Computed values

WSTe (R3m)
functional: PBE+D3(BJ)
volume: 20.6 Å³ per atom

monoclinic ordered ZnTe$_{0.25}$S$_{0.25}$Se$_{0.5}$ (Cm, no. 8)
functional: PET-OMAD-S (machine-learned potential)
volume: 22.9 Å³ per atom

monoclinic ordered HfSi$_{1.5}$Ge$_{0.5}$N$_{4}$ (Cm, no. 8)
functional: SevenNet-l3i5 (machine-learned potential)
volume: 10.6 Å³ per atom

hexagonal Mn$_{3}$Ir (P6$_{3}$/mmc, no. 194)
functional: MACE-MPA-0 (machine-learned potential)
volume: 11.8 Å³ per atom

tetragonal ordered Zn$_{0.5}$Cd$_{0.5}$O (P$\bar{4}$m2, no. 115)
functional: PBE
volume: 14.4 Å³ per atom

chalcopyrite AgInSe$_{2}$ (I$\bar{4}$2d, no. 122)
functional: PBE
volume: 29.0 Å³ per atom
measured: volume = 27.27 Å³/atom (diffraction)

trigonal ordered Hf$_{0.25}$Ti$_{0.75}$O$_{2}$ (P3m1, no. 156)
functional: MACE-MPA-0 (machine-learned potential)
volume: 26.3 Å³ per atom

rhombohedral Cd$_{2}$PI (R3m, no. 160)
functional: CHGNet 0.3.0 (machine-learned potential)
volume: 34.5 Å³ per atom

Sr3Zr2Nb2O12 (R-3m)
functional: SevenNet-l3i5 (machine-learned potential)
volume: 14.6 Å³ per atom

monoclinic Os$_{3}$RuP$_{8}$ (C2/m, no. 12)
functional: PBEsol
volume: 14.5 Å³ per atom

orthorhombic Li$_{6}$Cl$_{4}$IBr (Cmmm, no. 65)
functional: LDA
volume: 18.0 Å³ per atom

monoclinic PtPdMg$_{2}$ (C2/m, no. 12)
functional: PBE
volume: 16.6 Å³ per atom